Computed values

* Pd₅Au₄Ag₂ in P1̄, (010)-oriented surface, thickness t = 9.6 Å: HSEsol calculated VBM–CBM gap 0.00 eV
* CeAgCd₂ in Fm3̄m: DFT-HSE06 calculated VBM–CBM gap 0.00 eV
* MgSnGe₂O₆ in C2/c, (001)-oriented surface, thickness t = 10.7 Å: DFT-HSE06 calculated VBM–CBM gap 3.87 eV
* BaSrSeTe in R3m, (112̄0)-oriented surface, thickness t = 4.6 Å: PBEsol+D3(BJ) calculated VBM–CBM gap 2.43 eV
* Ba4SnS5 in I4/m: DFT-PBEsol calculated VBM–CBM gap 1.58 eV
* RhSn₄ in I4₁/acd, (001)-oriented surface, thickness t = 5.8 Å: DFT-HSE06 calculated VBM–CBM gap 0.00 eV
* Cs3AuGe4 in Pmmn, (100) surface, 14.2 Å film: DFT-PBEsol calculated VBM–CBM gap 0.65 eV
* Co2AlSi2 in P-3m1, (10-10) surface, 13.5 Å film: DFT-HSE06 calculated VBM–CBM gap 0.00 eV
* PbHfO₃ in R3̄: DFT-HSE06 (remark: doubtful: it relaxed to a cell whose proportions differ from the given one's by over 8%) calculated VBM–CBM gap 4.13 eV [experiment: PbHfO3 (perovskite, Pbam): band gap 3.4 eV (optical measurement)]
* MgNi6Ga8 in R-3: r2SCAN+rVV10 calculated VBM–CBM gap 0.00 eV
* GdAl₂Si₂ in P3̄m1, (112̄0)-oriented surface, thickness t = 4.2 Å: DFT-PBEsol calculated VBM–CBM gap 0.00 eV
* VCo₂Ga₃ in P4/mmm: SOGGA calculated VBM–CBM gap 0.00 eV